PBEsol predicts that HfTi3Ir4 (Imm2) has a bulk modulus of 236 GPa.
r2SCAN predicts that MgHg2Te3 (I-4m2) (on the lattice of CdHg2Te3) has an average distance from each atom to its closest neighbor of 2.834 Å and a mean Mg-site bond distance (CN = 4) of 2.813 Å.
PET-OMAD-S (machine-learned potential) gives AgCu6In (P-6m2) an arithmetic mean of the Voigt and Reuss shear moduli of 35.94 GPa, an E_Hill of 98.75 GPa, a C11 of 172.6 GPa, a C12 of 118.8 GPa, a C13 of 93.95 GPa and a C33 of 218.7 GPa.
PBEsol gives CsC2 (I4/mmm) a bulk resistivity × MFP, basal plane of 1119 10⁻¹⁶ Ω m² and a ρ0 × λ (∥ c) of 7.554 10⁻¹⁶ Ω m².
PBEsol gives diindium pentatelluride (I4/m) (-4.5% isotropic strain within the (001) plane) (remark: without LO-TO splitting) a top zone-centre optical mode of 191 1/cm.
PBEsol predicts that Ag2Au2SnSb (P4mm) has a DOS near EF (about ±0.2 eV) of 0.317 states/eV per atom, an arithmetic mean of the Voigt and Reuss shear moduli of 22.83 GPa, an E_Hill of 63.74 GPa, a C11 of 123.1 GPa, a C12 of 89.87 GPa and a C13 of 89.66 GPa.
r2SCAN gives InAuI2 (C2/m) ([100] axis strained uniaxially by +1%) a calculated Eg (direct) of 1.329 eV.
PET-OMAD-S (machine-learned potential) gives osmium diselenide (Pa-3) an arithmetic mean of the Voigt and Reuss shear moduli of 98.42 GPa, an E_Hill of 244.9 GPa, a C11 of 325.0 GPa, a C12 of 76.74 GPa, a C44 of 84.22 GPa and a frequency of the highest optical mode at Γ in the computed cell of 265.8 1/cm.
MN12-SX predicts that KBe2BO3F2 (R32) has a calculated energy gap of 7.7 eV. As measured, it has an optical gap of 8.45 eV (UV absorption edge).
r2SCAN gives Al5P3As2 (R3m) a heat of formation of -0.7 eV per atom.
MACE-MPA-0 (machine-learned potential) gives Zr2As2O (C2/m) an arithmetic mean of the Voigt and Reuss shear moduli of 37.39 GPa, an E_Hill of 93.92 GPa, a νH of 0.256, a polycrystalline P-wave velocity of 4.458 km s⁻¹, a transverse elastic wave velocity in the polycrystal of 2.553 km s⁻¹ and a ΘD (elastic) of 310.3 K.
PBEsol+D3(BJ) predicts that Rb3BrI2 (P-3m1) has a volume of 43 Å3/atom.
HSE06 gives WNi2 (P6/mmm) a DOS near EF (about ±0.2 eV) of 0.442 states/eV per atom and an average electron speed at the Fermi level of 7.563 10⁵ m/s.
PBEsol predicts that LuRhF6 (R-3) (remark: doubtful) has a volume of 15 Å3/atom.
r2SCAN gives Ca3HfZr2Bi6 (C2/m) a heat of formation of -0.7 eV per atom.
HSE06 predicts that MgScTa (P3m1) has a bulk modulus of 86 GPa.